| crystal | symmetry | case | measured | functional | remark | computed band gap [eV] |
|---|---|---|---|---|---|---|
| Ag$_{4}$In$_{3}$GaO$_{8}$ | P$\bar{3}$m1, trigonal | - | - | PBE0-1/3 | - | 3.11 |
| MgHgZn2S4 | R3m | +2.4% biaxial strain in the (0001) plane, other dimensions held | - | DD-RSH-CAM | - | 2.37 |
| B$_{5}$N$_{2}$P$_{2}$As | I$\bar{4}$m2, tetragonal | P = 5 GPa | - | PBEsol | doubtful: the gap is so narrow that the bands may be crossed or inverted | 0.03 |
| Cu$_{2}$SnTe$_{3}$ | Cm, monoclinic | - | - | MS2 | - | 0.00 |
| ZrCuGaAl | Pmmm, orthorhombic | - | - | MS1 | - | 0.00 |
| Si2S3Se | P1 | - | - | HSE06+D3(BJ) | - | 3.38 |
| NiAl$_{4}$Si | P4/mmm, tetragonal | - | - | LAK | - | 0.00 |
| Pb5Se4Te | C2/m | -0.75% uniaxial strain along [001] | - | HSE06 | - | 0.80 |
| CdInSbS | R3m, rhombohedral | - | - | r2SCAN0 | - | 1.19 |
| Ga$_{3}$B$_{2}$NP$_{4}$ | R3m, rhombohedral | - | - | HSE06 | - | 0.38 |
| ordered GaSb$_{0.75}$P$_{0.25}$ | P$\bar{4}$3m, cubic | uniaxial strain ε = -4.5% along [111] | - | HISS | doubtful | 0.67 |
| AgNO$_{3}$ (lunar caustic) | R$\bar{3}$c, rhombohedral | [0001], [11$\bar{2}$0] shear strain component = +3% | - | r2SCANh | - | 2.96 |
| LaNiRuSn2 | I-4m2 | - | - | BLYP | - | 0.00 |
| LuHBr$_{2}$ | P6$_{3}$/mmc, hexagonal | - | - | rVV10 | - | 3.44 |
| CsKPdO$_{2}$ | C2/m, monoclinic | - | - | WC | - | 1.11 |
| In$_{5}$Ga$_{2}$As$_{3}$P$_{4}$ | R3m, rhombohedral | - | - | PBEsol | - | 0.00 |
| Ti2MoRu | Fm-3m | - | - | optB88-vdW+SOC | - | 0.00 |
| wolframite-type GaTaO4 | P2/c | +1% uniaxial strain along [100] | unstrained GaTaO4 (P2/c): band gap = 4.61 eV (powder, diffuse reflectance) | HSE06 | - | 5.18 |
| CdZn$_{4}$Se$_{3}$Te$_{2}$ | R3m, rhombohedral | - | - | N12 | doubtful: the gap is so narrow that the bands may be crossed or inverted | 0.07 |
| WSeTe | C2/m, monoclinic | (100) biaxial strain, ε = -3% | - | r2SCAN+D3(BJ) | - | 0.00 |
| ZrPtPd$_{2}$ | Cmcm, orthorhombic | - | - | HISS | - | 0.00 |
| Sc2CuSn | P4/mmm | - | - | HSE06 | - | 0.00 |
| alpha′-digallium trisulfide | Cc, monoclinic | uniaxial strain ε = -0.5% along [010] | unstrained Ga2S3 (Cc): band gap = 3.2 eV | HSE06 | - | 2.92 |
| GaAl$_{5}$PAs$_{5}$ | P3m1, trigonal | (0001) biaxial strain, ε = -1.2% | - | HSE06 | - | 2.02 |